Simulation summary

crystal & space group & case & functional & remark & result & measured \\
\hline
ordered Zr$_{1.75}$Ti$_{0.25}$Ni & Imma, No. 74 & - & r²SCAN & - & energy relative to the most stable decomposition products 79 meV atom⁻¹; density of states at the Fermi level 1.14 per eV per atom & - \\
Fe$_4$PbSr$_4$Ba$_2$O$_{10}$Br$_6$ & P-4m2, No. 115 & - & r2SCAN+U & - & bulk modulus B 42 GPa & - \\
AlReGe & I4mm, No. 107 & temperature: 300 & r²SCAN & - & maximum directional lattice thermal conductivity at room temperature from the Boltzmann transport equation with r2SCAN 22.18 W/mK; directionally averaged lattice thermal conductivity κ$_l$ at room temperature for a monoisotopic composition (Peierls–Boltzmann equation, r2SCAN) 21.46 W/mK; four-phonon (4ph) share of scattering among the phonons responsible for heat transport at room temperature from the Peierls–Boltzmann equation in r2SCAN 4.7 %; r2SCAN BTE mean free path Λ$_{50}$ at 50% thermal conductivity accumulation at room temperature 59.1 nm; lattice thermal conductivity along the a axis at room temperature from the Boltzmann transport equation with r2SCAN 22.18 W/mK; κ$_L$ along b at room temperature (r2SCAN, phonon BTE) 22.18 W/mK & - \\
AlZnSbTe & P3m1, No. 156 & - & r2SCAN+rVV10 & - & bulk modulus B 54 GPa & - \\
IrCrF$_6$ & R-3, No. 148 & - & r2SCAN+U & - & G 36 GPa; Young's modulus 89 GPa & - \\
TiW2Os & F-43m & - & r²SCAN & - & D$_{calc}$ 16.47 g/cc; energy relative to the most stable decomposition products 147 meV atom⁻¹; E$_{coh}$ 7.44 eV/atom; density of states at the Fermi level 0.27 per eV per atom & - \\
RbTeO$_3$ & I4mm, No. 107 & gap: HSE06, wavelength: 589, thickness: 500 & r2SCAN with independent particles and HSE06's gap & - & polarization-dependent absorption edge shift 0.00 eV; α at λ = 589 nm 0.00 per μm; theoretical maximum solar cell efficiency for a film 500 nm thick 3.9 %; ε$_∞$ (IPA) 4.75 & - \\
BaN4 & Pnma & - & r²SCAN & - & formation energy from the elements -0.35 eV/atom & - \\
PtSn3Se4S4 & P-3m1 & - & r2SCAN+rVV10 & - & mean atomic volume 23.6 Å³/atom & - \\
ordered Ga$_{0.5}$Al$_{0.5}$N & Pmc2$_1$, No. 26 & - & r2SCAN+rVV10 & - & net magnetic moment μ 0.00 μ_B/atom & - \\
orthorhombic nickel germanide & - & - & PBEsol & - & intrinsic resistivity at 300 K 10.2 uOhm cm & NiGe (Pnma): resistivity 13.5 μΩ cm (film, 73 nm, 295 K) \\
HgScHo(100) surface & Pnma, No. 62 & - & PBEsol & - & electron work function 2.82 eV & - \\
Li2InAl & Pmma & - & r²SCAN & - & spectral bandwidth of optical hyperbolicity 0.00 eV; C* 5; CIELAB lightness 83; a* 1; CIE b* -5; lowest plasma energy ħω_p over all polarisations 2.48 eV & - \\
monoclinic Ga2S3 & Cc & temperature: 300, bands: hse06, carriers: electrons, doping: 19 & AMSET (r2SCAN's bands fitted to HSE06's, with spin-orbit coupling) & - & μ$_e$ (AMSET, 300 K) 96 cm² V⁻¹ s⁻¹; μ$_e$ (AMSET, 300 K, second-best axis) 83 cm² V⁻¹ s⁻¹; polar optical phonon (POP) fraction of intrinsic electron scattering at room temperature 96 %; 1/τ$_{POP}$ (electrons, pure crystal, 300 K) 61.0 per ps; electron drift mobility μ computed using AMSET at a carrier density of 10¹⁹ cm⁻³ and 300 K 122 cm² V⁻¹ s⁻¹; electrical conductivity at an electron concentration of 10¹⁹ cm⁻³ and 300 K (AMSET) 196 S/cm & Ga2S3 (β, hexagonal, P63mc): electron mobility 28 cm²/(V s) \\
BaN2 & Pbcn & - & r²SCAN & - & net magnetic moment μ 0.00 μ_B/atom & - \\
AgZn2Al & R-3m & - & r²SCAN & - & formation energy from the elements 0.00 eV/atom & - \\
TaCrN$_2$(10-12) surface & P6$_3$/mmc, No. 194 & - & PBEsol & - & electron work function 4.24 eV & - \\
W$_3$BaNaK$_3$O$_{12}$ & Ia-3, No. 206 & temperature: 300 & Boltzmann equation in r2SCAN & - & mean relative phonon linewidth at room temperature (BTE, r2SCAN) 14.00 % & - \\
SnInS$_2$ & R-3m, No. 166 & - & r2SCAN+rVV10 & - & ratio of the two largest principal plasma energies (smaller/larger) 0.96; total solar absorptance of a smooth, flat surface 53 %; luminous transmittance in daylight (10 nm film) 29 %; LSPR quality factor −ε′/ε″ (λ = 633 nm) 0.00; reflectivity at 633 nm 42 %; polarised reflectance contrast ΔR at 633 nm 3 points & - \\
brownmillerite-type dicalcium aluminate & - & - & r²SCAN & without LO-TO splitting & ω$_{max}$(Γ) 824 1/cm & - \\
In$_2$AgLiTe$_4$ & I-4, No. 82 & temperature: 300 & Boltzmann equation in PBEsol & - & mean κ$_L$ at room temperature (BTE, PBEsol) 2.23 W/mK; lattice thermal conductivity along the least conductive direction at room temperature (BTE, PBEsol) 2.16 W/mK; PBEsol-BTE phonon thermal conductivity anisotropy factor (maximum/minimum) at room temperature 1.05; PBEsol-BTE average phonon linewidth normalized by frequency at room temperature 2.44 %; coherence fraction κ$_C$/κ$_L$ at room temperature (PBEsol, BTE) 2.65 % & - \\
WO$_3$ (tungsten trioxide) & P2$_1$/c, No. 14 & temperature: 900, bands: hse06, carriers: electrons, doping: 19 & strained cells' stresses (r2SCAN+U) & - & longitudinal elastic constant c$_l$ (input to AMSET) 115 GPa & - \\
monoclinic calcium gallate & - & - & Boltzmann equation in r2SCAN & - & ratio of coherence conductivity κ$_c$ to total lattice thermal conductivity κ$_L$ at room temperature (BTE with the r2SCAN functional) 31.79 %; mean relative phonon linewidth at room temperature (BTE, r2SCAN) 2.64 % & - \\
Cu$_2$Tl$_2$SiTe$_4$ & Ibam, No. 72 & - & r²SCAN & - & net magnetic moment μ 0.00 μ_B/atom & - \\
Al$_3$Au$_4$ & Im-3m, No. 229 & - & r²SCAN & - & G 34 GPa; Young's modulus 94 GPa & - \\
Al$_4$BeTe$_7$(110) surface & C2, No. 5 & - & r²SCAN & - & surface energy σ 0.40 J/m^2 & - \\
Rh$_2$SiAs$_2$Te & P2$_1$, No. 4 & - & HSEsol & - & mean atomic volume 17.6 Å³/atom & - \\
Zr2NbBeB5 & Amm2 & - & r²SCAN & - & G 229 GPa; Young's modulus 519 GPa & - \\
Hf$_2$KSbSe$_6$ & P-31m, No. 162 & - & r²SCAN & - & G 14 GPa; Young's modulus 34 GPa & - \\
W$_4$SiTe$_8$ & F-43m, No. 216 & - & r2SCAN+rVV10 & - & net magnetic moment μ 0.00 μ_B/atom & - \\
2H-MoTe2 & P63/mmc & - & r²SCAN & - & D$_{calc}$ 7.20 g/cc; energy relative to the most stable decomposition products -68 meV atom⁻¹; E$_{coh}$ 3.69 eV/atom & density 7.7 g/cm³ (hexagonal, 298 K), cohesive energy 4.05 eV per atom (heats of formation) \\
IrRu$_7$O$_{16}$ & Immm, No. 71 & - & r2SCAN, for the best-conducting or the mean polarisation & above a zero of ε1 at 0.52 eV that is too damped to count & first plasmon energy E$_p$ (best-conducting or mean polarisation) 10.51 eV & - \\